Computed values

When Al2PAs [R3m] is calculated with PBE, the computed widest gap near the Fermi level is 1.315 eV and the computed gap between filled and empty levels is 1.315 eV. When ordered Ga0.25Al0.75N [P-43m] is calculated with PBEsol+D3, the computed widest gap near the Fermi level is 3.313 eV and the computed gap between filled and empty levels is 3.313 eV. Measurements on Ga0.25Al0.75N (alloy, wurtzite, P63mc) find a band gap of 5.25 eV (film, 300 K, deep-UV photoluminescence). When AlCl3 [R-3c] is calculated with HSE06@PBE, the computed widest gap near the Fermi level is 4.509 eV and the computed gap between filled and empty levels is 4.509 eV. When CdInAlO4 [R3m] is calculated with PBE+D3(BJ), the computed widest gap near the Fermi level is 0.891 eV and the computed gap between filled and empty levels is 0.891 eV. We ran LDA on GaS [R-3m] and found that its computed widest gap near the Fermi level is 1.360 eV and its computed gap between filled and empty levels is 1.360 eV. When GaS (3-layer polytype, R-3m) is measured, the band gap is 2.55 eV (film, room-temperature photoluminescence). We ran PBEsol0 on a N dopant on an O site (N_O) (next to 3 Mg and 1 Zn) in ordered Mg0.5Zn0.5O [P3m1] (1 in 16) and found that its computed widest gap near the Fermi level is 2.045 eV, its computed gap between filled and empty levels is 0.000 eV, its net spin moment of the cell is 1 μB and its largest spin moment on one atom is 0.566 μB. In experiments on Mg0.5Zn0.5O (alloy), the band gap is 4.5 eV (film, metastable solid solution). We ran optB88-vdW on carbon [Fd-3m] and found that its computed widest gap near the Fermi level is 4.303 eV and its computed gap between filled and empty levels is 4.303 eV. Experiment gives C (Fd-3m) a band gap of 5.45 eV (diamond). We ran HSE06@PBE on wollastonite (calcium metasilicate) [P-1] and found that its computed widest gap near the Fermi level is 6.650 eV and its computed gap between filled and empty levels is 6.650 eV. We ran LDA on a free-standing 2D crystal of Hf3SSe5 and found that its computed widest gap near the Fermi level is 0.656 eV and its computed gap between filled and empty levels is 0.656 eV. When a neutral Se-on-Pb antisite (Se_Pb) in CdPbSSe [R3m] (28-atom cell) is calculated with HSE06, the computed widest gap near the Fermi level is 1.680 eV and the computed gap between filled and empty levels is 1.680 eV. We ran HSE06@PBE on Hg6O7Si2 [C2/m] and found that its computed widest gap near the Fermi level is 2.127 eV and its computed gap between filled and empty levels is 2.127 eV. We ran PBE0@PBE on a neutral P-on-As antisite (next to 1 Al and 3 Ga) in GaAl4P3As2 [Cm] (30-atom cell) and found that its computed widest gap near the Fermi level is 2.530 eV and its computed gap between filled and empty levels is 2.530 eV. We ran PBE0@PBE on a neutral O monovacancy (V_O) (site 1 of 2) in ordered Ga0.5Al1.5O3 [R3] (40-atom cell) and found that its computed widest gap near the Fermi level is 5.611 eV and its computed gap between filled and empty levels is 5.611 eV. Measurements on Ga0.5Al1.5O3 (alloy, R-3c) find a band gap of 7.88 eV (film, XPS energy-loss onset). We ran RPBE on a neutral Ti monovacancy (V_Ti) in orthorhombic BTO (30-atom cell) and found that its computed widest gap near the Fermi level is 2.456 eV and its computed gap between filled and empty levels is 0.000 eV. Experiment gives BaTiO3 (perovskite) a band gap of 3.2 eV (approximate, undoped). When a neutral N monovacancy (V_N) (site 1 of 2) in β-silicon nitride (28-atom cell) is calculated with vdW-DF-cx, the computed widest gap near the Fermi level is 2.250 eV and the computed gap between filled and empty levels is 0.000 eV. Measurements on undoped Si3N4 (amorphous) find a band gap of 5.0 eV (approximate value). We ran PW91 on ordered Ge0.625Si0.375 [Cm] and found that its computed widest gap near the Fermi level is 0.525 eV and its computed gap between filled and empty levels is 0.525 eV.